compound, space group, case, functional, remark, result, measured
CuYO3, "Pnma, #62", -, hybrid DFT (HSE06), -, electronic part of the relative permittivity (εel) 6.20; RI 2.49; refractive index anisotropy (Δn) 0.400; sub-bandgap reflectance 0.182; αel 8.52 Å³ per formula unit, -
Si, I-43m, -, DFT (r2SCAN), -, NLO coefficient d_powder 16.1 pm/V; largest nonlinear optical coefficient d with fundamental and second harmonic polarised in the same direction 22.0 pm/V; RI 3.296; Miller coefficient 0.017 pm/V, Si (Fd-3m): refractive index 3.42 (mid-infrared)
Zr3CN2, "P-3m1, #164", -, DFT (r2SCAN), -, unscreened plasma frequency 7.1 eV; rms Fermi velocity 0.91 ×10⁶ m/s; N_↑(EF) + N_↓(EF) 0.30 per eV per atom; dimensionless electron–phonon coupling (EPC) strength λ 0.66; transport electron-phonon coupling constant 0.83; phonon energy at which the cumulative transport electron-phonon coupling reaches half its total 28 meV, -
AlAuHf, "F-43m, #216", -, DFT (r2SCAN), -, "highest thickness-shear piezoelectric coupling K² 3.0 %; largest thin-film piezoelectric coefficient e31,f 0.68 C/m2; highest figure of merit for piezoelectric energy harvesting 2.5 GPa", -
IrPtSr2O6, "C2/m, #12", -, r²SCAN and HSE06, -, electronic part of the relative permittivity (εel) 9.71; ε0 − ε∞ 10.2; RI 3.12; refractive index anisotropy (Δn) 1.126; sub-bandgap reflectance 0.264; αel 24.1 Å³ per formula unit, -
Ga5P3Te3, "Pmm2, #25", -, r²SCAN+rVV10, "may be too low, without LO-TO splitting", frequency of the highest phonon mode 378 cm-1, -
Cu2Ba4O7, "P21/c, #14", -, DFT (r2SCAN), -, electronic part of the relative permittivity (εel) 6.26; ε0 − ε∞ 9.16; RI 2.50; refractive index anisotropy (Δn) 0.076; sub-bandgap reflectance 0.184; αel 31.7 Å³ per formula unit, -
YPSe2S2, P-1, -, r²SCAN with spin–orbit coupling, -, thermopower of the undoped material at 900 K assuming DOS-proportional scattering -694 μV K⁻¹, -
beta-Mo2BaTeO9, -, -, DFT (r2SCAN), -, "single-axis rms displacement u_rms (Ba, 0 K) 0.043 Å; single-axis rms displacement u_rms (Mo, 0 K) 0.036 Å; single-axis rms displacement u_rms (Te, 0 K) 0.035 Å; single-axis rms displacement u_rms (O, 0 K) 0.062 Å", -
Ag2CaO4, "I41/a, #88", at 300 K, DFT (r2SCAN), -, 50% thermal conductivity accumulation frequency 64 cm-1; 90% thermal conductivity accumulation frequency 147 cm-1, -
PbSeO3, "P21/m, #11", -, hybrid DFT (HSE06), -, electronic part of the relative permittivity (εel) 4.13; RI 2.03; refractive index anisotropy (Δn) 0.120; sub-bandgap reflectance 0.116; αel 9.73 Å³ per formula unit, refractive index 2.14 (mineral optics)
LuLaO3, "R-3, #148", electrons in the conduction band, HSE06 with spin–orbit coupling, -, thermopower at 900 K for a doping level of 1e+18 cm⁻³ -631 μV K⁻¹; thermopower at 900 K for a doping level of 1e+19 cm⁻³ -435 μV K⁻¹; thermopower at 900 K for a doping level of 1e+20 cm⁻³ -253 μV K⁻¹; thermopower at 900 K for a doping level of 1e+21 cm⁻³ -133 μV K⁻¹, -
NbMnLaBaO6, "P1, #1", -, r²SCAN+U and HSE06, -, max. polar LO freq. 740 cm-1, -
Tb2O2S, "P-3m1, #164", p-type conduction, r²SCAN with spin–orbit coupling, -, thermopower at 600 K for a doping level of 1e+18 cm⁻³ 675 μV K⁻¹; thermopower at 600 K for a doping level of 1e+19 cm⁻³ 477 μV K⁻¹; thermopower at 600 K for a doping level of 1e+20 cm⁻³ 284 μV K⁻¹; thermopower at 600 K for a doping level of 1e+21 cm⁻³ 114 μV K⁻¹, -
Li7TaO6, R3, -, DFT (r2SCAN), -, max. polar LO freq. 797 cm-1, -
Sr2Sn3O8, C2/m, -, DFT (r2SCAN), -, NN Sn–O separation 2.05 Å; NN Sr–O separation 2.44 Å, -